First-principles data

compound  space group  system  functional  computed band gap [eV]  experiment
Ag2SnGeTe4  Fmm2  -  DFT-r2SCAN  0.00  -
L12 SnNi<sub>3</sub>  Pm-3m  uniaxial strain ε = -1.2% along [001]  MS-B86bl  0.00  unstrained SnNi3 (P63/mmc): band gap = 0 eV (metallic, no gap)